First-principles data

formula, symmetry, case, measured, method, remark, result
MgHfO₃, I4/mcm, -, -, SevenNet-0 (machine-learned potential), -, formation enthalpy -2.89 eV atom⁻¹
Bi₂S₃, R3̄m, -, -, rev-vdW-DF2, -, wavenumber of the lowest-lying optical phonon at the Brillouin zone centre (negative if imaginary) 41.83 1/cm
ScPb₂PS₆, Fm3̄m, -, -, GGA-PBEsol, -, unit cell dimension a 9.357 Å; density 5.535 g/cm^3; average nearest-neighbor distance ⟨dNN⟩ 2.462 Å; d_min(Sc–first shell) 2.458 Å; distance from scandium to the furthest atom in its first coordination sphere 2.458 Å
In₃ScO₆, R3̄, "R3̄ ordering, 50% unlike pairs", -, GGA-PBEsol, -, formation enthalpy -2.14 eV atom⁻¹
3R-LaCuO₂, -, -, -, HSE06+D3(BJ), -, theoretical band-gap energy 3.94 eV
α-WSnO₄, -, (010) plane strained biaxially by -1.2%, "unstrained WSnO4 (β (cubic), P213): band gap 2.7 eV (direct, approximate)", HSE06@PBE, -, theoretical minimum direct band gap 1.976 eV
Cr₂VAs₂I₂, C2/m, +0.8% axial strain in the [001] direction, -, GGA-PBEsol, -, average volume per atom 22.5 Å³/atom
alpha-Ga₂O₃, -, +2.4% axial strain in the [112̄0] direction, "unstrained Ga2O3 (C2/m): volume 10.44 Å³/atom (273 K, diffraction)", GGA-PBEsol, -, average volume per atom 9.8 Å³/atom
Cd₂ZnTe₃, Imm2, (010) plane strained biaxially by -3%, -, GGA-PBEsol, -, average volume per atom 30.9 Å³/atom
HgBa₂CuO₄, P4/mmm, "+3% biaxial strain parallel to (001), zero out-of-plane strain", -, MACE-MPA-0 (machine-learned potential), -, wavenumber of the lowest-lying optical phonon at the Brillouin zone centre (negative if imaginary) 15.14 1/cm
TiNb₂TaSi₄, Pmm2, -, -, GGA-PBE, -, average volume per atom 15.7 Å³/atom
CuCr2Se4, Fd-3m, -, "saturation moment per atom 0.7157 μB (single crystal, magnetization)", HSE06, -, magnetic moment 0.81 μB per atom
La2PbTiO6, P4/mmm, -, -, GGA-PBEsol, doubtful, average DOS within approximately ±0.2 eV of the Fermi level 0.503 states/eV per atom
MnGaGe, P4/nmm, "+1% biaxial strain parallel to (100), zero out-of-plane strain", -, PET-OMat-S (machine-learned potential), -, strain-induced change in total energy 2.108 meV per atom; mean in-plane normal stress in the tension-positive convention 2.203 GPa
FeNi₃S₈, R3̄, -, -, GGA-PBE, -, average DOS within approximately ±0.4 eV of the Fermi level 0.693 states/eV per atom
MnIrPt₄Al₂, R3̄m, -, -, GGA-PBEsol, -, average DOS within approximately ±0.2 eV of the Fermi level 0.596 states/eV per atom; spin polarization near the Fermi level 7.69 %; largest single-site spin moment (m_max) 3.569 Bohr magnetons